Simulation summary

Within HSE03, rhombohedral Al1 As1 B1 Sb1 (11-20) (R3m) (7.8 Å thick layer) is found to have an E_vac − E_CBM of 4.22 eV.
A neutral vacancy on the Ta sublattice (V_Ta) in cubic tantalum nickel silicide (Ta3Ni2Si) (Fd-3m) (supercell of 24 atoms) was studied in PBE, where its DOS within ~0.4 eV of EF equals 0.869 states/eV per atom.
Hg substituting for Ga in GaAl2N3 (Cmc21) (1 in 4) was studied in PBE, where its theoretical gap between the highest occupied and lowest unoccupied levels equals 0.000 eV.
An ultrathin sheet of orthorhombic magnesium tin oxide (MgSn3O4) (Pmm2) (2 ML) was studied in LDA (remark: doubtful), where its ionization energy equals 4.80 eV.
Pb substituting for In (site 4 of 4) in In2GaN3 (P3m1) (1 in 12) was studied in LDA (remark: doubtful: it includes the strain energy of another functional's geometry), where its substitution energy equals 1.98 eV.
The (0001) surface of trigonal Te (P3121) (8.0 Å film) was studied in PBE+D3(BJ), where its electron work function equals 5.07 eV. Experiment gives Te (P3121) a work function of 5 eV (photoelectric).
The (010) surface plane of orthorhombic Ta2O5 (tantala) (Cmmm) (13.0 Å thick layer) was studied in WC, where its theoretical Eg^dir equals 1.683 eV. When bulk Ta2O5 (Amm2) is measured, the band gap is 4.0 eV (powder, diffuse reflectance).
rhombohedral Cd1 Pb1 S1 Se1 (11-20) (R3m) (6.1 Å thick layer) was studied in PBEsol, where its ionization energy equals 5.03 eV.
orthorhombic Ge1 O4 Si1 (Pmn21) was studied in optB88-vdW, where its theoretical largest Eg near the Fermi energy equals 2.731 eV and its theoretical gap between the highest occupied and lowest unoccupied levels equals 2.731 eV.
beta-tin nitride (0001) (P63/m) (3.4 Å thick layer) was studied in PBEsol, where its theoretical Eg^dir equals 1.367 eV. Experimentally, bulk Sn3N4 (γ, spinel, Fd-3m) has a band gap of 1.55 eV.
Within PBEsol, monoclinic intermetallic Co3Al4 (001) (C2/m) (13.5 Å thick layer) is found to have an electron work function of 4.33 eV.
An ultrathin sheet of BN (boron nitride) was studied in PBEsol, where its ionization energy equals 5.89 eV.
Within HSE06@PBE, orthorhombic Ge1 Hf2 O6 (C222) is found to have a theoretical bandgap of 6.10 eV.
The (110) surface plane of tetragonal zirconium titanium nitride (ZrTiN2) (P4/mmm) (6.7 Å thick layer) was studied in PBEsol, where its electron work function equals 2.59 eV.
The (010) surface plane of monoclinic cadmium zinc selenide (CdZnSe2) (Cm) (6.2 Å thick layer) was studied in SevenNet-0 (machine-learned potential), where its surface energy per unit area equals 0.26 J/m².
fcc cobalt (001) (8.8 Å thick layer) was studied in PBE, where its theoretical bandgap equals 0.00 eV. Measurements on bulk Co (A1, Fm-3m) find a band gap of 0 eV (metallic, no gap).
cubic cesium tin trichloride (Pm-3m) was studied in PBEsol, where its unit-cell parameter a equals 5.512 angstrom, its calculated density equals 3.549 g/cc, its nearest-neighbor distance averaged over all atoms equals 2.984 angstrom and its mean interatomic distance between tin and its 6 nearest neighbouring atoms equals 2.756 angstrom. When it is measured, a = 5.589 Å (powder XRD). When CsSnCl3 (monoclinic, P21/c) is measured, the density is 3.46 g/cm³ (single crystal, X-ray density).
rhombohedral TaS2 (tantalum disulfide) (R-3m) was studied in RPBE, where its DOS within ~0.2 eV of EF equals 0.477 states/eV per atom and its average band velocity magnitude at EF equals 5.402 10⁵ m/s.
Within LDA, the (11-20) surface plane of trigonal scandium yttrium aluminum nitride (ScYAlN3) (P3m1) (4.7 Å thick layer) is found to have a surface energy per unit area of 2.74 J/m².
Within LDA, tetragonal barium calcium zirconium oxide (BaCa3Zr4O12) (P-42m) is found to have a volume per atom of 13.1 Å^3/atom.
A neutral vacancy on the Sb sublattice (V_Sb) in rhombohedral GeSb2Te4 (GST124) (R-3m) (supercell of 28 atoms) was studied in PBE, where its DOS within ~0.4 eV of EF equals 0.505 states/eV per atom.
Within r²SCAN, orthorhombic Al3 As3 Ga2 P2 (100) (Imm2) (8.0 Å thick layer) is found to have an ionization energy of 5.65 eV.
tetragonal cadmium magnesium zinc selenide (CdMg2ZnSe4) (P-42m) was studied in PBEsol+D3(BJ) (remark: doubtful: it includes the strain energy of another functional's geometry), where its enthalpy of mixing ΔH_mix from the P-43m end members CdZn3Se4 and CdMg3Se4 equals 6.812 meV per atom.
A neutral vacancy on the C sublattice (V_C) (site 2 of 2) in trigonal C1 Nb4 P3 (P3m1) (pure-element reservoirs, 48-atom supercell) was studied in LDA, where its energy of formation equals 2.16 eV.
Within r²SCAN, YScN2 (P4/mmm) is found to have a unit-cell parameter a of 3.343 angstrom and a lattice parameter c of 4.715 angstrom.
zinc-blende cadmium telluride (110) (9.2 Å thick layer) was studied in r²SCAN, where its E_vac − E_CBM equals 3.59 eV. As measured, CdTe (zinc blende, F-43m) has an electron affinity of 4.28 eV (300 K).
Ga substituting for Si in zinc-blende SiGe (F-43m) (1 in 16) was studied in PET-MAD-S 1.6 (machine-learned potential), where its substitution energy equals -0.18 eV.
A neutral vacancy on the O sublattice (V_O) (site 4 of 6) in orthorhombic hafnium zirconium oxide (Hf3ZrO8) (Pmm2) (supercell of 24 atoms) was studied in PBE0@PBE, where its theoretical largest Eg near the Fermi energy equals 3.342 eV and its theoretical gap between the highest occupied and lowest unoccupied levels equals 2.627 eV.
rhombohedral In2 N1 P1 (R3m) was studied in LDA, where its volume per atom equals 19.6 Å^3/atom.
Within WC, an ultrathin sheet of rhombohedral S1 Se1 W1 (R3m) (1 ML) (remark: doubtful) is found to have a hole effective mass mh* harmonically averaged over directions of 0.490 m_0.
orthorhombic chromium vanadate (110) (Cmcm) (4.6 Å thick layer) was studied in PBEsol, where its net magnetization equals 0.50 μB per atom.
γ-indium monoselenide was studied in PBE+D3(BJ), where its unit-cell parameter a equals 4.021 angstrom and its lattice parameter c equals 24.96 angstrom. Measurements on it find a = 4.005, c = 24.96 Å (rhombohedral, X-ray diffraction).